r²SCAN run on SrCaFe2O5 in P4/mmm finished: largest local moment = 3.78 μB, saturation magnetisation μ_0M_s = 1.04 T
r2SCAN+rVV10 run on HgCr2S4 in Fd-3m finished: largest local moment = 2.78 μB, saturation magnetisation μ_0M_s = 0.52 T, energy of the lowest non-ferromagnetic order relative to the ferromagnetic state = 15 meV per magnetic atom; vs experiment: ordered moment 2.7 μB (for Cr, give or take 0.1, at 1.5 K, by neutron diffraction, on a powder), saturation moment per atom 0.78 μB (spinel, in a saturating field, metamagnetic, spiral order in zero field)
HSE run on BeCr₁₂GeO₂₁ in R3, no. 146 finished: largest local moment = 2.42 μB, saturation magnetisation μ_0M_s = 0.00 T, energy of the lowest non-ferromagnetic order relative to the ferromagnetic state = -36 meV per magnetic atom
r²SCAN run on Mn2IrIn in P4/mmm finished: largest local moment = 3.84 μB, saturation magnetisation μ_0M_s = 0.00 T, abs(P(E_F)) = 0.0 %, energy of the lowest non-ferromagnetic order relative to the ferromagnetic state = -104 meV per magnetic atom
r²SCAN run on EuRhSiH in P4/nmm, no. 129 finished: largest local moment = 6.50 μB, saturation magnetisation μ_0M_s = 1.21 T, abs(P(E_F)) = 75 %, energy of the lowest non-ferromagnetic order relative to the ferromagnetic state = 5 meV per magnetic atom
r²SCAN run on ReCoNi₂ in Pmmn, no. 59 finished: largest local moment = 1.34 μB, saturation magnetisation μ_0M_s = 0.00 T, abs(P(E_F)) = 0.0 %, energy of the lowest non-ferromagnetic order relative to the ferromagnetic state = -73 meV per magnetic atom
r²SCAN run on Gd₄Ag₁₅ZnIn₄ in R3m, no. 160 (remark: the magnetic order is undecided) finished: largest local moment = 7.13 μB, saturation magnetisation μ_0M_s = 0.70 T, abs(P(E_F)) = 84 %, energy of the lowest non-ferromagnetic order relative to the ferromagnetic state = 2 meV per magnetic atom
r²SCAN run on LaUN₂ in R3̄m, no. 166 finished: largest local moment = 1.25 μB, saturation magnetisation μ_0M_s = 0.00 T, abs(P(E_F)) = 0.0 %, energy of the lowest non-ferromagnetic order relative to the ferromagnetic state = -19 meV per magnetic atom